DFT results

When wurtzite zinc telluride (ε_biax = -2.4% in the (10-10) plane, all other strains zero) is calculated with N12, the electron effective mass is 0.14 electron masses. Experimentally, unstrained ZnTe (phase not stated) has an electron mass of 0.122 m_e (3.5 K, cyclotron resonance).
We ran LDA on Al3GaSe6 in Cm (+3% biaxial strain in the (001) plane, other dimensions held) and found that its electron effective mass is 0.25 electron masses.
We ran MS-PBEl on MgCdZn4Se6 in P3m1 (-1.5% uniaxial strain along [1-100]) and found that its electron effective mass is 0.12 electron masses.
We ran r2SCAN+D4 on elemental fluorine (F) in #166 (at 4 GPa) and found that its electron effective mass is 1.37 electron masses.
When Zn3ScInSe6 in #146 is calculated with PBEsol, the electron effective mass is 0.18 electron masses.
We ran r2SCAN on Ba2CdB2O6 in #166 and found that its electron effective mass is 0.44 electron masses.
We ran HISS on AgHF2 in P63/mmc (+1.6% biaxial strain in the (0001) plane) and found that its electron effective mass is 0.61 electron masses.
We ran PBEsol on ZnS in P63mc (+1.2% uniaxial strain along [11-20]) and found that its electron effective mass is 0.17 electron masses. Measurements on unstrained ZnS (phase not stated) find an electron mass of 0.28 m_e (300 K).
When Li6MoO6 in R-3 is calculated with WC, the electron effective mass is 1.80 electron masses.
When C26H26S2 in P-1 (at 4 GPa) is calculated with r2SCAN+rVV10, the electron effective mass is 2.02 electron masses.
We ran r2SCAN on α-tungstia in #129 ([100], [001] shear strain component = +2.25%) (remark: doubtful) and found that its electron effective mass is 0.27 electron masses. Measurements on unstrained WO3 (P21/c) find an electron mass of 0.9 m_e (298 K, approximate value).
When Sr2LaTaO6 in R-3 (on the lattice of Ca2LaTaO6) is calculated with r2SCAN, the electron effective mass is 0.76 electron masses.
When C18H15IF3NO in P1 is calculated with rVV10 (remark: doubtful: the cell isn't fully relaxed), the electron effective mass is 2.55 electron masses.
When CdHgZn3Se5 in #44 is calculated with r2SCAN, the electron effective mass is 0.09 electron masses.
We ran non-SCC DFTB+LJ (tight binding) on h-boron nitride in #194 (+1.5% [1-100] uniaxial strain, lateral dimensions fixed) and found that its electron effective mass is 0.58 electron masses.
We ran PBEsol on CuAlF4 in #215 (at 4 GPa) and found that its electron effective mass is 0.52 electron masses.
We ran r2SCAN on Cs2AuBi in #63 (ε_biax = +1.5% in the (100) plane) and found that its electron effective mass is 0.23 electron masses.
When strontium metaniobate (SrNb2O6) in #162 (ε_biax = -2.4% in the (0001) plane, all other strains zero) is calculated with r2SCAN, the electron effective mass is 1.45 electron masses.
We ran MVS on Au2SiSe3 in #36 and found that its electron effective mass is 0.43 electron masses.
We ran HSE06 on KGeBiI6 in #149 and found that its electron effective mass is 0.53 electron masses.
We ran r2SCAN+D3(BJ) on C6Cl4S4 in #14 (under uniaxial strain of +1.2% in the [001] direction) and found that its electron effective mass is 1.41 electron masses.
When TlHBr2 in I4/mcm (+1.5% shear strain between [110] and [001]) is calculated with PBEsol, the electron effective mass is 0.27 electron masses.
When Cs5CuO2Te in #123 is calculated with r2SCAN, the electron effective mass is 0.56 electron masses.
We ran HSE06 on strontium metatantalate (SrTa2O6) in #12 (ε_biax = +1.5% in the (100) plane) and found that its electron effective mass is 1.11 electron masses.
When SnCl3Br in #31 (at 2 GPa) is calculated with LDA, the electron effective mass is 0.61 electron masses.
When Zn7S3Se4 in #44 (ε_biax = +1% in the (001) plane) is calculated with r2SCAN, the electron effective mass is 0.15 electron masses.
We ran r2SCAN+D3(BJ)-ATM on C3H5N9 in #2 (ε_biax = -3% in the (001) plane) and found that its electron effective mass is 2.29 electron masses.
We ran r2SCAN on ZnGa2SSe3 in #1 and found that its electron effective mass is 0.18 electron masses.
When 3R-molybdenum(IV) selenide in #160 (+2% [0001] uniaxial strain, lateral dimensions fixed) is calculated with HSE06+D3, the electron effective mass is 0.55 electron masses. When MoSe2 (1H monolayer, P63/mmc) is measured, the electron mass is 0.8 m_e (monolayer, temperature dependence of Shubnikov-de Haas oscillation amplitude).
We ran r2SCAN-L on NaInBiH in #186 and found that its electron effective mass is 0.03 electron masses.
When chalcopyrite CuBSe2 is calculated with HSE06, the electron effective mass is 0.39 electron masses.
When dimorphite (As4S3) in Pnma (+1% biaxial strain in the (001) plane, other dimensions held) is calculated with rev-vdW-DF2, the electron effective mass is 0.83 electron masses.